Simulation summary

Q: What does PBE give for TlCuO (thallium copper oxide) (No. 63) (remark: doubtful: it relaxed to a cell whose proportions differ from the given one's by over 8%; without LO-TO splitting)?
A: The maximum zone-center phonon frequency (no LO-TO splitting) is 584 cm^-1.

Q: What does r2SCAN give for In₃GaSe₄ (indium gallium selenide) (No. 121) (remark: without LO-TO splitting)?
A: The maximum zone-center phonon frequency (no LO-TO splitting) is 254 cm^-1.

Task: estimate the SevenNet-l3i5 (machine-learned potential) result for Li₂VNbO₆ (lithium vanadium niobium oxide) (No. 148) (remark: without LO-TO splitting).
Answer: maximum zone-center phonon frequency (no LO-TO splitting) 813 cm^-1

Q: What does PET-OMat-S+D3(BJ) (machine-learned potential) give for In₃BN₄ (No. 36) (remark: without LO-TO splitting)?
A: The maximum zone-center phonon frequency (no LO-TO splitting) is 729 cm^-1.

Task: estimate the r2SCAN result for B2 InY (No. 221) (with the lattice vectors of MgY) (remark: without LO-TO splitting).
Answer: maximum zone-center phonon frequency (no LO-TO splitting) 119 cm^-1

Q: What does PBE give for rock-salt ZrN (Fm-3m) (+1% biaxial strain in the (001) plane) (remark: without LO-TO splitting)?
A: The maximum zone-center phonon frequency (no LO-TO splitting) is 484 cm^-1.

Task: estimate the rev-vdW-DF2 result for PCl₃ (No. 173) (remark: without LO-TO splitting).
Answer: maximum zone-center phonon frequency (no LO-TO splitting) 474 cm^-1

Task: estimate the PBEsol result for 4H-SiC (P63mc) (+4.5% biaxial strain in the (0001) plane) (remark: without LO-TO splitting).
Answer: maximum zone-center phonon frequency (no LO-TO splitting) 869 cm^-1
In experiments on unstrained SiC (3-layer polytype, F-43m), the highest zone-centre phonon is 795 cm⁻¹ (Raman).